Calculated properties

Compound; Symmetry; expt.; Functional; Result
Y3Co3Fe2O12; Ia-3d; -; r2SCAN+U; calculated least direct gap 1.25 eV
MnOF; #92; -; DFT-HSE06; "calculated least direct gap 2.62 eV; density 4.69 g/cm³"
AgGaSi₂As₄; #82; -; r2SCAN+rVV10; calculated least direct gap 0.57 eV
LuCuP₂Se₆; #163; -; DFT-HSE06; calculated least direct gap 2.00 eV
rhombohedral Sb2Te3; R-3m; -; r2SCAN+rVV10; calculated least direct gap 0.29 eV
Rb₂Bi₂(SeO₃)₃F₂; #8; -; DFT-HSE06; calculated least direct gap 4.62 eV
LaB2O4Cl; C2; -; DFT-HSE06; calculated least direct gap 6.63 eV
FeOCl; Imm2; -; r2SCAN+U; calculated least direct gap 2.01 eV
Sr₂C₃ON₄(CO₃); #1; -; DFT-r2SCAN; calculated least direct gap 2.53 eV
FeMoCl6; P2; -; r2SCAN+U+rVV10; calculated least direct gap 1.36 eV
TlFeCl3F; Amm2; -; r2SCAN+U+rVV10; calculated least direct gap 1.56 eV
Mg₂IrH₅; #129; -; DFT-HSE06; calculated least direct gap 2.70 eV
K4CdP2; R-3m; -; DFT-HSE06; "calculated least direct gap 1.54 eV; density 2.15 g/cm³; energy above competing phases -72 meV/atom"
Na₄MgSi₂Se₆; #5; band gap = 2.85 eV (UV-vis-NIR diffuse reflectance); DFT-HSE06; calculated least direct gap 3.77 eV
15R-zinc monosulfide; -; ZnS (sphalerite, F-43m): band gap = 3.54 eV (298 K); DFT-HSE06; calculated least direct gap 3.46 eV
Ta2O4TeI; Pm; -; DFT-HSE06; calculated least direct gap 0.82 eV
AgCu₂PS₄; #31; -; DFT-HSE06; calculated least direct gap 2.60 eV
K2(OH)Br; P21/m; -; DFT-HSE06; calculated least direct gap 5.17 eV
MgMoN₂; #194; -; DFT-HSE06; calculated least direct gap 2.38 eV
LuCuSe₂; #156; -; DFT-HSE06; calculated least direct gap 2.46 eV
calcite LuBO3; R-3c; -; r2SCAN+rVV10; calculated least direct gap 6.08 eV
CoRhI6; R3; -; DFT-HSE06; calculated least direct gap 1.96 eV
rock-salt YN; Fm-3m; smallest direct gap = 1.45 eV (powder, optical absorption edge); DFT-HSE06; calculated least direct gap 1.54 eV
BaSrHg₂O₄; #164; -; DFT-HSE06; calculated least direct gap 4.06 eV